Simulation summary

With SevenNet-l3i5 (machine-learned potential), we obtain for MnPt (R-3m, rhombohedral) (remark: not the ground state; doubtful: it relaxed to a cell whose proportions differ from the given one's by over 8%) a volume of 15 Å^3/atom. Measurements on MnPt (P4/mmm) find a volume of 14.66 Å³/atom (diffraction).
With PET-OMat-S (machine-learned potential), we obtain for ZrHf3O8 (P-4m2, tetragonal) (+1.5% biaxial strain in the (100) plane) a volume of 12 Å^3/atom.
Calculations on filled skutterudite Ru4LaP12 (+1% uniaxial strain along [001]) with DFT-r2SCAN yield a volume of 16 Å^3/atom.
Calculations on antimony trifluoride (Pnma, orthorhombic) with DFT-PBEsol yield a volume of 15 Å^3/atom. When SbF3 (Ama2) is measured, the volume is 16.76 Å³/atom (diffraction).
With rev-vdW-DF2, we obtain for beta-tin selenide a volume of 27 Å^3/atom. Experiment gives SnSe (Fm-3m) a volume of 27.27 Å³/atom (diffraction).
With DFT-PBEsol, we obtain for Ir3Ru4 (P3m1, trigonal) (at 3 GPa) a volume of 14 Å^3/atom.
Calculations on VWO4 (P2_1/c, monoclinic) with PET-OMat-S (machine-learned potential) yield a volume of 12 Å^3/atom.
With PBE+U, we obtain for NiNaSiO4 (P2_12_12_1, orthorhombic) a volume of 14 Å^3/atom.
With DFT (LDA), we obtain for calcium carbide (P-1, triclinic) (started as P-1 (form 1)) a volume of 15 Å^3/atom. When it is measured, the volume is 16.32 Å³/atom (diffraction).
Calculations on GaInSc2O6 (P-3m1, trigonal) (-1.6% biaxial strain in the (0001) plane) with DFT-PBEsol yield a volume of 12 Å^3/atom.
Calculations on Ba3GeSe4 (P4/mmm, tetragonal) with PET-OMAD-S (machine-learned potential) yield a volume of 32 Å^3/atom.
With AM05, we obtain for half-Heusler CuMgSb (F-43m, cubic) (-0.75% biaxial strain in the (001) plane) a volume of 20 Å^3/atom. Experiment gives unstrained CuMgSb (F-43m) a volume of 19.55 Å³/atom (diffraction).
Calculations on SnGeSi6 (Cm, monoclinic) (+1.6% biaxial strain in the (010) plane) with GFN1-xTB (tight binding) yield a volume of 24 Å^3/atom.
Calculations on Ga2TeSe (R3m, rhombohedral) (-2.25% biaxial strain in the (0001) plane) with MACE-MPA-0+D3(BJ) (machine-learned potential) yield a volume of 26 Å^3/atom.
Calculations on ZnCdTe2 (P3m1, trigonal) with PET-OMAD-S (machine-learned potential) yield a volume of 31 Å^3/atom.
With rev-vdW-DF2, we obtain for ZrFe2Si2 (I4/mmm, tetragonal) (+1.2% biaxial strain in the (001) plane) a volume of 14 Å^3/atom.